Mg1 Pt2 Ti1 (No. 123)
functional: r2SCAN
remark: the magnetic order is undecided
net spin moment: 0.00 μB/atom

ScNi6Ge4 (R-3m), (10-11) surface
functional: r2SCAN
remark: on (10−11), C next to Ni, O to Sc
CO2 dissociation barrier relative to the adsorbed molecule at the r2SCAN level: 0.88 eV
CO2 dissociation TS energy (r2SCAN): -0.49 eV

zirconium monochloride (No. 166)
functional: r2SCAN+D4
theoretical band gap: 0.00 eV

Ca8 Mo15 O32 Sb1 (No. 5)
functional: r2SCAN+U
formation energy: -2.31 eV per atom

La6 O2 Sn3 (No. 65), (101) surface
functional: r2SCAN
surface energy per unit area: 0.62 J/m2

Cd5 Dy3 (No. 65)
functional: r2SCAN
shear modulus G: 28 GPa
elastic modulus (E): 73 GPa

ordered Hf0.875Ti0.125O2 (No. 3), neutral Hf vacancy, Hf-rich growth conditions
functional: r2SCAN
defect formation enthalpy ΔHf: 16.45 eV

B1 Hf4 N3 (No. 166)
functional: r2SCAN+rVV10
shear modulus G: 167 GPa
elastic modulus (E): 409 GPa

Ge1 Mg1 Zn1 (No. 129)
functional: PBEsol
net spin moment: 0.00 μB/atom

L21 MgNi2Sn
functional: r2SCAN
crystal density: 7.58 g/cc
E_hull (compound itself excluded from the hull): 14 meV atom⁻¹
atomisation energy per atom: 3.80 eV per atom
DOS(EF): 0.48 per eV per atom

Cu4 Ge4 Mg1 Y2 (No. 71)
functional: r2SCAN
average volume per atom: 17.1 Å3/atom

Nd1 Te2 Y1 (No. 160)
functional: r2SCAN+rVV10
shear modulus G: 35 GPa
elastic modulus (E): 88 GPa

In1 Te3 Y1 (No. 160)
functional: r2SCAN
average volume per atom: 36.5 Å3/atom

hexagonal ReB2 (P63/mmc)
functional: r2SCAN
average volume per atom: 9.1 Å3/atom
lab value: volume 9.08 Å³/atom (diffraction)

Ba2 In1 Sb1 Te5 (No. 62)
functional: r2SCAN
average volume per atom: 37.1 Å3/atom
lab value: volume 35.34 Å³/atom (153 K, diffraction)

Nd2 Se4 Sr1 (No. 122), (100) surface, same facet, different termination
functional: r2SCAN+rVV10
surface energy per unit area: 0.85 J/m2

Mo1 Ta1 Te4 (No. 31)
functional: r2SCAN
net spin moment: 0.00 μB/atom

I1 Os1 Th2 (No. 166)
functional: r2SCAN+rVV10
bulk modulus: 60 GPa

As4 Te1 Th5 (No. 12)
functional: r2SCAN
net spin moment: 0.00 μB/atom

Al1 Ca3 Sb3 (No. 62)
functional: HSE06
theoretical minimum direct energy gap: 0.76 eV
lab value: band gap 0.65 eV

Co4 Fe1 Ni8 (No. 12), (11-4) surface
functional: r2SCAN
workfunction: 4.95 eV

Co1 Hf1 Zn1 (No. 74)
functional: r2SCAN
shear modulus G: 73 GPa
elastic modulus (E): 186 GPa

Al1 Cd1 Sb1 Te1 (No. 160)
functional: HSEsol
theoretical band gap: 1.81 eV

Ga3 Ge1 Sr1 (No. 107)
functional: r2SCAN+rVV10
shear modulus G: 24 GPa
elastic modulus (E): 64 GPa